Simulation summary

C7H8Se in P21, at 2 GPa by HSE06+D3(BJ) → average volume per atom 9.2 Å3/atom
tetragonal Sn2GePb in I-42d by SevenNet-0 (machine-learned potential) → bulk modulus K 33 GPa
HfWVTe6 in P3m1 by optB88-vdW → density of states within about 0.2 eV of the Fermi energy 0.518 states/eV per atom, spin polarization ratio near the Fermi energy 45.03 %, largest atomic spin magnetic moment 1.577 Bohr magnetons
tetragonal tungsten bronze K2LaNb5O15 in P4/mbm by r2SCAN meta-GGA → electron effective mass 0.83 m_e
Ba4Fe in Pm-3m by r2SCAN+SOC → theoretical bandgap energy 0.00 eV
monoclinic Rb3KCa2Pb2 in Pm, +0.5% biaxial strain in the (100) plane by r2SCAN meta-GGA → maximum first-shell bond length around rubidium 4.790 Å, (100) out-of-plane strain -0.465 %
tetragonal Zr2CoIn8 in P4/mmm by DFT (PBEsol) → lowest ω_opt(Γ) (< 0 if imaginary) 53.34 cm-1
orthorhombic TlKS in Pnma by SCAN → average volume per atom 30.0 Å3/atom
WHfSi3C5 in P3m1 by HSE06 hybrid DFT → density of states within about 0.2 eV of the Fermi energy 0.240 states/eV per atom
cubic RhCo2 in Fd-3m by BEEF-vdW → net spin moment 1.55 μB/atom
orthorhombic PbSe in Cmcm by rev-vdW-DF2 → average volume per atom 28.7 Å3/atom; vs measured: PbSe (Fm-3m): volume 28.71 Å³/atom (diffraction)
Zr2Co2GeSb in I-42d by r2SCAN meta-GGA → average volume per atom 17.7 Å3/atom
rhombohedral Ba2BiTaO6 in R-3 by DFT-LDA → average volume per atom 15.2 Å3/atom
trigonal Y2ZrP3 in P-3m1 by optB86b-vdW (remark: doubtful: it includes the strain energy of another functional's geometry) → E_f -1.63 eV atom⁻¹
cubic Co2O3 in Ia-3 by HSE06 hybrid DFT → theoretical bandgap energy 2.82 eV; vs measured: Co2O3 (phase not stated): band gap 1.8 eV (approximate value)
trigonal TiMoTaSe6 in P3m1 by optB88-vdW → density of states within about 0.2 eV of the Fermi energy 0.459 states/eV per atom